Simulation summary

Calculations on Cd₃Se₂Te (P3m1) with GGA-PBEsol (remark: without LO-TO splitting) yield a highest Γ-point phonon frequency of 188 cm⁻¹.
Calculations on LiV2O4 (Fd-3m) (-1.5% uniaxial strain along [001]) with GGA-PBEsol yield a density of electronic states g(E) within roughly 0.4 eV on either side of the Fermi level of 0.645 states/eV per atom, a spin polarization near the Fermi level of 62.20 %, a largest local spin magnetic moment μ_spin of 0.938 μB, a strain energy per atom of 1.007 meV/atom and a σ (uniaxial, tension positive) of -2.127 GPa.
With MACE-MPA-0 (machine-learned potential), we obtain for O2-LiCoO₂ ((0001)-plane biaxial strain: -0.75%) an atomic volume of 8 Å^3/atom. When unstrained LiCoO2 (R-3m) is measured, the volume is 8.04 Å³/atom (298 K, diffraction).
Calculations on a sheet of WSeTe (+2.4% in-plane biaxial strain) with PBEsol+SOC yield an E_vac − E_CBM of 4.0 eV.
With GGA-PBEsol, we obtain for Ru2Ni (P63/mmc) an elastic stiffness coefficient c33 of 529.7 GPa, an elastic stiffness coefficient c44 of 111.8 GPa, a ν_H of 0.301, a longitudinal wave velocity of the polycrystalline aggregate of 6.459 km/s, a transverse acoustic velocity v_T in polycrystalline form of 3.446 km/s and a Debye temperature from elastic wave velocities of 493.8 K.
With rigid-ion Morse (force field), we obtain for ordered TiSi₀.₅Ge₀.₅O₄ (Imm2) (remark: without LO-TO splitting) a highest Γ-point phonon frequency of 957 cm⁻¹.
Calculations on ordered Zr₀.₅Ti₀.₅O₂ (C2/m) (ε_[010] = +1.6%, uniaxial) with GGA-PBEsol yield a CBM effective mass of 2.20 mₑ.
With GGA-PBEsol, we obtain for RuIr (P-6m2) an atomic volume of 14 Å^3/atom.
Calculations on Ti₂V₂CN (I-4m2) with PET-OMat-S (machine-learned potential) yield a formation energy of -0.8 eV atom⁻¹.
With GGA-PBE, we obtain for Sc₂InN₃ (P-3m1) (pressure: 3 GPa) a lowest optical-branch frequency at the BZ center (negative for an imaginary mode) of 117.7 cm⁻¹.
With DFT-LDA, we obtain for ZnSe a calculated VBM–CBM gap of 1.1 eV. In the lab, it shows a band gap of 2.8 eV (0 K).
With GGA-PBE, we obtain for SnSi₅C₆ (P3m1) ((0001)-plane biaxial strain: -4.5%) a strain perpendicular to the (0001) plane of 1.098 %.
Calculations on ordered Sr₀.₅Ca₀.₅WSe₃ (P4/mmm) with GGA-PBEsol yield a mass per unit volume of 6.668 g cm⁻³, a mean NN distance of 2.646 Å, a unit-cell parameter a of 4.914 Å, a unit cell dimension c of 9.995 Å and a ⟨d_NN⟩ (Se site, 2-fold coordination) of 2.485 Å.
With SCAN, we obtain for GeS₂ (Ibam) (+2.4% equibiaxial strain in (001), other strain components zero) a directionally averaged hole effective mass (harmonic mean) of 2.098 mₑ.
Calculations on ordered Ga₀.₅Al₀.₅N (P3m1) with GLLB-SC yield a CBM effective mass of 0.28 mₑ.
Calculations on CoNi₂B₃ (C2/m) (pressure: 1.5 GPa) with PET-OMat-S (machine-learned potential) yield an atomic volume of 8 Å^3/atom.